1. CuAlF6 (space group R-3), neutral H_i, 32-atom simulation cell: DFT (r2SCAN) theoretical largest energy gap near the Fermi level 5.746 eV, theoretical HOMO-LUMO energy gap ΔEHL 0.000 eV
2. Tl3TaS4 (space group I-43m), Ti_Ta, 1-in-4 replacement: DFT (r2SCAN) theoretical largest energy gap near the Fermi level 2.823 eV, theoretical HOMO-LUMO energy gap ΔEHL 0.000 eV [experiment: undoped Tl3TaS4 (I-43m): optical gap = 2.6 eV (optical transmittance edge)]
3. Ga4N3P (space group I-42m), neutral P-on-N antisite (site 2 of 2), 32-atom cell: DD-RSH-CAM theoretical largest energy gap near the Fermi level 0.505 eV, theoretical HOMO-LUMO energy gap ΔEHL 0.505 eV
4. MgZn6O7 (space group Imm2), neutral V_Zn (site 1 of 3), 28-atom simulation cell: DFT (PBEsol) (remark: doubtful: the moment doesn't fit the electron count, so bands are partly filled on this k-mesh) theoretical largest energy gap near the Fermi level 0.975 eV, theoretical HOMO-LUMO energy gap ΔEHL 0.000 eV
5. ε-vanadium oxyphosphate (space group Cc): hybrid DFT (HSE06) theoretical largest energy gap near the Fermi level 3.240 eV, theoretical HOMO-LUMO energy gap ΔEHL 3.240 eV
6. ilmenite-type LN (space group R-3): evGW0@r²SCAN theoretical largest energy gap near the Fermi level 6.143 eV, theoretical HOMO-LUMO energy gap ΔEHL 6.143 eV [experiment: LiNbO3 (R3c): optical gap = 3.8 eV (single crystal, approximate, absorption edge at 330 nm)]
7. Cs2SnBr4I2 (space group I4/mmm): DD-r²SCANH (remark: doubtful) theoretical largest energy gap near the Fermi level 2.818 eV [experiment: Cs2SnBr4I2 (alloy, Fm-3m): optical gap = 1.63 eV (film, UV-vis-NIR absorption edge)]
8. MgCdSTe (space group I212121): SCAN+rVV10 theoretical largest energy gap near the Fermi level 1.582 eV, theoretical HOMO-LUMO energy gap ΔEHL 1.582 eV
9. Cs2CaCd2O4 (space group C2/m), F substituting for O (6-fold site), 1 in 12: r²SCAN+D3(BJ) theoretical largest energy gap near the Fermi level 1.545 eV, theoretical HOMO-LUMO energy gap ΔEHL 0.000 eV
10. rock-salt CdS (space group Fm-3m), V substituting for Cd, 12.5% V: HSE06+SOC (remark: doubtful) theoretical largest energy gap near the Fermi level 0.787 eV [experiment: undoped CdS (phase not stated): band gap = 2.4 eV (bulk crystal)]
11. Fe3Al2Si3 (space group P-1): HSE12 theoretical largest energy gap near the Fermi level 1.384 eV, theoretical HOMO-LUMO energy gap ΔEHL 1.384 eV [experiment: band gap = 0.18 eV (polycrystal, Arrhenius plot of resistivity)]
12. geikielite (magnesium metatitanate): HLE16 theoretical largest energy gap near the Fermi level 3.407 eV, theoretical HOMO-LUMO energy gap ΔEHL 3.407 eV [experiment: band gap = 3.7 eV (298 K)]
13. MgGa4O7 (space group C2/c), Zn_Mg, 1-in-4 replacement: PBEsol0 theoretical largest energy gap near the Fermi level 5.052 eV, theoretical HOMO-LUMO energy gap ΔEHL 5.052 eV
14. Cs4Fe2O5 (space group C2/c), Ge_Fe, 1-in-8 replacement: HISS (remark: not the ground state; doubtful) theoretical largest energy gap near the Fermi level 2.399 eV
15. rhombohedral β-CuCNS: r²SCAN+rVV10 theoretical largest energy gap near the Fermi level 2.370 eV, theoretical HOMO-LUMO energy gap ΔEHL 2.370 eV [experiment: band gap = 3.6 eV (beta, hexagonal (rhombohedral), powder, UV-visible absorption)]
16. perovskite zinc metagermanate (space group Pnma): B1WC theoretical largest energy gap near the Fermi level 3.652 eV, theoretical HOMO-LUMO energy gap ΔEHL 3.652 eV
17. wolframite-type NiMoO4 (space group P2/c): Hartree-Fock theoretical largest energy gap near the Fermi level 11.51 eV, theoretical HOMO-LUMO energy gap ΔEHL 11.51 eV [experiment: band gap = 1.7 eV (polycrystal, 295 K, optical reflectance edge)]
18. CdIn2GeN4 (space group I-42m): M11 theoretical largest energy gap near the Fermi level 6.281 eV, theoretical HOMO-LUMO energy gap ΔEHL 6.281 eV
19. Rb3OI (space group Pm-3m), Br_I, 1-in-7 replacement: MS0 theoretical largest energy gap near the Fermi level 1.088 eV, theoretical HOMO-LUMO energy gap ΔEHL 1.088 eV
20. Mg2CrCo3S8 (space group R-3m), Zn_Co, 1-in-6 replacement: hybrid DFT (HSE06) (remark: not the ground state; doubtful) theoretical largest energy gap near the Fermi level 1.357 eV
21. InGa3Al3Sb7 (space group Imm2): M06-2X theoretical largest energy gap near the Fermi level 3.229 eV, theoretical HOMO-LUMO energy gap ΔEHL 3.229 eV
22. PdZnF6 (space group R-3), Ga_Zn, 1-in-4 replacement: hybrid DFT (HSE06) theoretical largest energy gap near the Fermi level 2.039 eV, theoretical HOMO-LUMO energy gap ΔEHL 0.000 eV, net magnetic moment of the simulation cell (spin only) 1 μ_B, maximum site-projected spin moment 0.265 μ_B
23. Ga3Al4PAs6 (space group Cm): PBE0 theoretical largest energy gap near the Fermi level 2.751 eV, theoretical HOMO-LUMO energy gap ΔEHL 2.751 eV
24. Zr2Sn3S5Se5 (space group P3m1), I_Se (site 5 of 5), 1-in-15 replacement: DFT-LDA (remark: doubtful) theoretical largest energy gap near the Fermi level 0.212 eV